First-principles data

Q: What does r2SCAN (on a learned potential's structures, which DFT didn't relax again where its forces were small, with any size correction from that potential's own relaxations) give for BaSb$_2$O$_6$ (P$\bar{3}$1m)?
A: The E$_m$(V_O) along the lowest-barrier path is 1.08 eV.

Task: estimate the DFT-r2SCAN result for Na$_3$GaS$_3$ (10$\bar{2}$) (P2$_1$/c).
Answer: surface energy 0.3 J/m^2

Task: estimate the r2SCAN, against HSE06's band edges result for In on Ge's site in HfGeO4 (I41/a).
Answer: acceptor charge transition level referenced to the VBM 1.09 eV, ionisation energy of the defect's deepest level with respect to the closer band edge 1.09 eV, defect emission peak energy 4.05 eV and defect capture barrier E$_b$ (classical) 3.82 eV

Q: What does DFT-HSE06 give for alpha-GaPO4 (P3121)?
A: The calculated band gap E$_g$ is 6.7 eV.
Experimentally, it has a band gap of 7.1 eV.

Task: estimate the DFT-r2SCAN result for Cu$_4$Au$_5$ (I4/mmm).
Answer: theoretical density 15.26 g/cm³, E$_{hull}$ (compound itself excluded from the hull) 21 meV atom⁻¹, cohesive energy 3.66 eV atom⁻¹ and density of states at the Fermi level 0.28 per eV per atom

Q: What does DFT-r2SCAN give for the (001) surface of BiCrO3 (Pnma)?
A: The surface energy is 1.2 J/m^2.

Task: estimate the DFT-r2SCAN result for Rh2ZrSi (Cmcm).
Answer: net magnetic moment μ 0.0 μB/atom

Task: estimate the DFT-r2SCAN result for Ir$_2$GaGe$_2$ (P$\bar{3}$m1).
Answer: mean E$_{vac}$ for a set of vacancies 0.64 eV

Task: estimate the DFT-r2SCAN result for tetragonal MoB.
Answer: shear modulus of elasticity 218 GPa and Young's modulus E 534 GPa
In the lab, MoB (I41/amd) shows a Young's modulus of 345 GPa (α, 298 K).

Q: What does the study of doping limits (r2SCAN, against HSE06's band edges) give for CaPrAlO$_4$ (I4mm)?
A: The E$_C$ − E$_F$ at the n-type doping limit is -0.01 eV, the p-type pinning energy relative to the VBM is 1.35 eV and the minimum of the electron and hole doping limits is -0.01 eV.

Q: What does DFT-r2SCAN give for TaNiAl (100) (Amm2)?
A: The ΔE_F* (r2SCAN) is -2.048 eV.

Task: estimate the DFT-HSE06 result for La$_6$MoO$_{12}$ (R$\bar{3}$).
Answer: net magnetic moment μ 0.0 μB/atom

Q: What does DFT-r2SCAN give for Th$_2$Zr$_3$Si$_4$ (P4$_1$2$_1$2)?
A: The shear modulus of elasticity is 76 GPa and the Young's modulus E is 189 GPa.

Q: What does r2SCAN+rVV10 give for Nb$_6$FeRh (210) (Pm$\bar{3}$)?
A: The vacuum work function is 4.2 eV.

Task: estimate the DFT-r2SCAN result for Na$_3$Sn$_4$S$_8$ (100) (C2/m) (remark: on (100), O next to Na and Sn, H to S).
Answer: DFT-r2SCAN energy of side-by-side H$_2$O dissociation products 0.46 eV

Task: estimate the DFT-r2SCAN result for Cu$_2$InBSe$_4$ (I$\bar{4}$).
Answer: theoretical density 5.73 g/cm³, E$_{hull}$ (compound itself excluded from the hull) 51 meV atom⁻¹ and cohesive energy 3.66 eV atom⁻¹

Task: estimate the DFT-r2SCAN result for Y$_2$RhZn (100) (P2$_1$/m).
Answer: vacuum work function 2.9 eV

Task: estimate the HSE06+D3 result for GaAlN$_2$ (P3m1).
Answer: calculated band gap E$_g$ 4.4 eV

Q: What does DFT-r2SCAN give for La$_4$Ni$_2$Ru (I$\bar{4}$2d)?
A: The theoretical density is 7.29 g/cm³, the E$_{hull}$ (compound itself excluded from the hull) is 43 meV atom⁻¹, the cohesive energy is 4.72 eV atom⁻¹ and the density of states at the Fermi level is 0.30 per eV per atom.

Task: estimate the r2SCAN+rVV10 result for Tb(SeO$_3$)Br (Pnma).
Answer: ΔE$_f$ -2.2 eV atom⁻¹

Task: estimate the DFT-r2SCAN result for HfNbNi$_6$ (Pmm2).
Answer: net magnetic moment μ 0.0 μB/atom

Q: What does r2SCAN+rVV10 give for Ca3Al2O6 (I4/mmm)?
A: The calculated band gap E$_g$ is 3.2 eV.

Q: What does DFT-r2SCAN give for the (110) surface of NbW4 (C2/m)?
A: The surface energy is 3.6 J/m^2.

Q: What does DFT-r2SCAN give for LuCuO3 (Pnma)?
A: The theoretical density is 8.80 g/cm³, the E$_{hull}$ (compound itself excluded from the hull) is 47 meV atom⁻¹ and the cohesive energy is 5.59 eV atom⁻¹.

Q: What does r2SCAN+U give for monoclinic FeAsO$_4$?
A: The net magnetic moment μ is 0.0 μB/atom.

Task: estimate the DFT-r2SCAN result for zinc-blende CdTe (210).
Answer: adsorption energy of intact H$_2$ (r²SCAN) -0.06 eV

Q: What does DFT-r2SCAN give for Er$_2$ZnGe$_3$ (P6/mmm)?
A: The ΔE$_f$ is -0.6 eV atom⁻¹.

Q: What does G₀W₀@r2SCAN (with r2SCAN's spin-orbit coupling added) give for Sn$_3$WO$_6$ (C2/c)?
A: The calculated E$_g$^dir (G0W0+SOC) is 3.19 eV and the calculated ΔE$_g$ (direct minus fundamental, SOC-corrected G0W0) is 0.00 eV.

Q: What does DFT-HSE06 give for Mn$_{16}$FeCr$_7$O$_{32}$ (P$\bar{1}$)?
A: The theoretical density is 4.93 g/cm³ and the E$_{hull}$ (compound itself excluded from the hull) is 11 meV atom⁻¹.

Q: What does DFT-r2SCAN give for Zn$_2$Sn$_2$As$_3$P (40$\bar{1}$) (C2)?
A: The surface energy is 0.8 J/m^2.

Task: estimate the DFT-r2SCAN result for CuBSeS (I2$_1$2$_1$2$_1$).
Answer: net magnetic moment μ 0.0 μB/atom

Q: What does DFT-r2SCAN give for Sc$_{48}$C$_{24}$N (P$\bar{3}$1m) (ISPIN = 1)?
A: The ΔE$_f$ is -0.6 eV atom⁻¹.